With OFR2, we obtain for a neutral Si interstitial in Ca2Pt3ZnSi4 [P-4m2] (40-atom cell) a density of states within about 0.4 eV of the Fermi level of 0.363 states/eV per atom.
Calculations on the point defect Ba_Sr in Sr₂Pt₄GaAl₃ intermetallic [#21] (1 in 6) with vdW-DF-C09 yield a density of states within about 0.4 eV of the Fermi level of 0.490 states/eV per atom.
With r²SCAN+SOC, we obtain for the neutral point defect Teᵢ in Hf3 P1 Te3 [#11] (28-atom cell) a density of states within about 0.4 eV of the Fermi level of 0.351 states/eV per atom.
With r²SCAN+rVV10, we obtain for the point defect Zn_Pt (site 1 of 2) in La₃IrPt₂ intermetallic [#12] (1 in 12) a density of states within about 0.4 eV of the Fermi level of 0.610 states/eV per atom.
Calculations on the point defect Ag_Pt in Ir₂Pt intermetallic [#164] (1 in 9) with r2SCAN meta-GGA yield a density of states within about 0.4 eV of the Fermi level of 1.081 states/eV per atom.
Calculations on Cd substituting for Ir (site 2 of 2) in TaIr [Pmma] (1 in 12) with HSE06 hybrid DFT yield a density of states within about 0.4 eV of the Fermi level of 0.609 states/eV per atom.
With PBEsol+SOC, we obtain for NiCo₃ intermetallic [#221] a density of states within about 0.4 eV of the Fermi level of 1.103 states/eV per atom, a largest spin moment on one atom of 1.660 μB and a largest orbital moment on one atom, in size of 0.075 μB.
Calculations on Mg2CrRh5B2 [P4/mbm] with r2SCAN meta-GGA (remark: not the ground state) yield a density of states within about 0.4 eV of the Fermi level of 0.458 states/eV per atom, a spin polarisation near the Fermi level of 38.24 % and a largest spin moment on one atom of 2.830 μB.
Calculations on Ge1 N2 Si1 V4 [#187] with r²SCAN+SOC yield a density of states within about 0.4 eV of the Fermi level of 0.741 states/eV per atom.
With r2SCAN meta-GGA, we obtain for Cr substituting for Mo (site 2 of 4) in VMo7 [P4/mmm] (1 in 28) a density of states within about 0.4 eV of the Fermi level of 0.533 states/eV per atom.
With r²SCAN+SOC, we obtain for TiNbWRu intermetallic [#47] a density of states within about 0.4 eV of the Fermi level of 0.592 states/eV per atom.
Calculations on the point defect O_P in barium palladium phosphide BaPd₂P₄ [#139] (1 in 16) with r²SCAN+D3(BJ) yield a density of states within about 0.4 eV of the Fermi level of 0.235 states/eV per atom.
Calculations on Si substituting for As (9-fold site) in CaRh6As4 [P-6m2] (1 in 12) with HSE03 yield a density of states within about 0.4 eV of the Fermi level of 0.363 states/eV per atom.
With r²SCAN+SOC, we obtain for the neutral point defect Rh_Ge in calcium palladium rhodium germanide CaPdRhGe₂ [#119] (25-atom cell) a density of states within about 0.4 eV of the Fermi level of 0.493 states/eV per atom.
Calculations on the point defect Ta_Zr (site 3 of 3) in Zr₅Ru₆Al intermetallic [#12] (1 in 10) with vdW-DF3-opt2 yield a density of states within about 0.4 eV of the Fermi level of 0.281 states/eV per atom.
With DFT (PBEsol), we obtain for Zr4Ti7VMo4 [C2/m] (far pair) (remark: doubtful: the cells may differ in a second way, such as a distortion that only some of them made, so their differences needn't come from the stated change) a density of states within about 0.4 eV of the Fermi level of 1.341 states/eV per atom and an interaction energy of the pair (negative for attraction) of -0.060 eV.
With HSEsol, we obtain for the point defect Cu_Si in Mn5Si3-type Y₅Si₃ (1 in 12) a density of states within about 0.4 eV of the Fermi level of 0.531 states/eV per atom.
With r²SCAN+SOC, we obtain for the palladium sulfide Pd₃S [#63] a density of states within about 0.4 eV of the Fermi level of 0.503 states/eV per atom.
Calculations on the point defect Sn_Po in La4 Po1 Te3 [#221] (1 in 4) with vdW-DF2 yield a density of states within about 0.4 eV of the Fermi level of 0.990 states/eV per atom.
Calculations on the point defect Hf_Nb (14-fold site) in niobium nitride Nb₃N [#62] (1 in 24) with HSE06 hybrid DFT yield a density of states within about 0.4 eV of the Fermi level of 0.370 states/eV per atom.
Calculations on the titanium tantalum germanide Ti₂Ta₃Ge₃ [#193] with HSE06 hybrid DFT (remark: doubtful: a reported test of magnetic order or of stability may not show what is said of it) yield a density of states within about 0.4 eV of the Fermi level of 0.554 states/eV per atom.
With rev-vdW-DF2, we obtain for a neutral Pt vacancy (site 4 of 4) in Pt4S6SeTe [P3m1] (36-atom cell) a density of states within about 0.4 eV of the Fermi level of 0.332 states/eV per atom.
With DFT (PBEsol), we obtain for the point defect Cr_Mo in tantalum molybdenum nitride TaMoN [#129] (1 in 8) a density of states within about 0.4 eV of the Fermi level of 0.293 states/eV per atom.
With HSE06 hybrid DFT, we obtain for the point defect I_Te in Cu2 Si1 Te4 [#121] (12.5% I) a density of states within about 0.4 eV of the Fermi level of 0.492 states/eV per atom.
Calculations on Mn3SnC [Pm-3m] with DFT-LDA yield a density of states within about 0.4 eV of the Fermi level of 1.310 states/eV per atom, a spin polarisation near the Fermi level of -24.99 % and a largest spin moment on one atom of 2.568 μB. Measurements on it find an ordered moment of 2.4 μB (cubic antiperovskite, powder, for Mn, neutron diffraction).
With optB88-vdW, we obtain for the neutral point defect Zr_Hf in HfZr₂ intermetallic [#191] (36-atom cell) a density of states within about 0.4 eV of the Fermi level of 0.932 states/eV per atom.
With DFT-LDA, we obtain for MgCu₅ intermetallic [#191] a density of states within about 0.4 eV of the Fermi level of 0.329 states/eV per atom.
With r²SCAN+rVV10+SOC, we obtain for Mo₂Ru₃Ni₃ intermetallic [#187] a density of states within about 0.4 eV of the Fermi level of 0.789 states/eV per atom.
Calculations on Pd substituting for Au in Zr2AuAl2 [C2/m] (25% Pd) with HSE06 hybrid DFT yield a density of states within about 0.4 eV of the Fermi level of 0.446 states/eV per atom.
With OFR2, we obtain for the neutral point defect Hᵢ in magnesium tantalum boride MgTa₃B₈ [#191] (48-atom cell) a density of states within about 0.4 eV of the Fermi level of 0.217 states/eV per atom.
With HSEsol, we obtain for the niobium manganese germanide Nb₂Mn₃Ge [#166] a density of states within about 0.4 eV of the Fermi level of 0.513 states/eV per atom, a spin polarisation near the Fermi level of -11.88 % and a largest spin moment on one atom of 2.934 μB.
Calculations on the point defect La_Ba in barium copper nitride BaCuN [#131] (1 in 8) with DFT (PBEsol) yield a density of states within about 0.4 eV of the Fermi level of 0.224 states/eV per atom.